When CdIr2Ge2 (space group I4/mmm) is calculated with r²SCAN, the volume is 17.4 A^3/atom.

We ran HSE on ScPt2Zn3 (space group Cmmm) and found that its volume is 16.3 A^3/atom.

We ran r2SCAN+D3(BJ) on NbOIBr2 (space group C2) (remark: doubtful: two programs disagree under rVV10) and found that its average electron effective mass is 3.84 mₑ.

We ran LDA on Sc2B (space group P-3m1) (on the lattice of Sc2C) (remark: without LO-TO splitting) and found that its maximum zone-center phonon frequency (no LO-TO splitting) is 556 cm-1.

When LiNbO3-type MgTiO3 (space group R3c) is calculated with rigid-ion Morse (force field), the second-order elastic constant C44 is 97.95 GPa, the Poisson's ratio νH in the Hill approximation is 0.274, the polycrystalline longitudinal sound velocity is 9.266 km s⁻¹, the transverse acoustic velocity vT in polycrystalline form is 5.170 km s⁻¹ and the Debye temperature ΘD from the average sound velocity is 788.1 K. In the lab, MgTiO3 (R-3) shows a Debye temperature of 687 K (from elastic constants, from the density and sound velocities measured by Liebermann). In the lab, MgTiO3 (ilmenite structure, R-3) shows a longitudinal speed of sound of 8.38 km/s (polycrystal) and a transverse speed of sound of 4.49 km/s (polycrystal).

We ran GGA-PBEsol on TaPtIn (space group F-43m) and found that its compression modulus is 177 GPa.

When K2CdZrO4 (space group I-4) (on the lattice of K2CdTiO4) is calculated with GW (G0W0 from HSE06), the calculated minimum direct band gap is 5.594 eV.

We ran GGA-PBEsol on Ir2PtNiAl2 (space group P4mm) (on the lattice of Co2PtNiAl2) and found that its lowest q = 0 optical phonon frequency ν_opt (minus sign if imaginary) is 108.4 cm-1.

When MgSn3O4 (space group Amm2) is calculated with LDA, the calculated minimum direct band gap is 2.051 eV.

We ran LDA on L10 iron platinum (space group P4/mmm) (remark: without LO-TO splitting) and found that its maximum zone-center phonon frequency (no LO-TO splitting) is 245 cm-1.

We ran GGA-PBEsol on BaMgSe2O6 (space group R-3) and found that its average electron effective mass is 1.89 mₑ.

We ran GGA-PBEsol on Zr2TiC (space group P-6m2) and found that its compression modulus is 124 GPa.

We ran GGA-PBEsol on Ac3LuO6 (space group Cm) and found that its E_f is -3.36 eV atom⁻¹.

When Lu2PtAl3 (space group R-3m) is calculated with GGA-PBEsol, the compression modulus is 112 GPa.

When VWAuPt (space group Pmmm) is calculated with PET-OMat-S (machine-learned potential), the lowest q = 0 optical phonon frequency ν_opt (minus sign if imaginary) is 59.38 cm-1.

When AlPt2In (space group Cmcm) (on the lattice of MgPt2In) is calculated with HISS, the calculated VBM–CBM gap is 0.00 eV.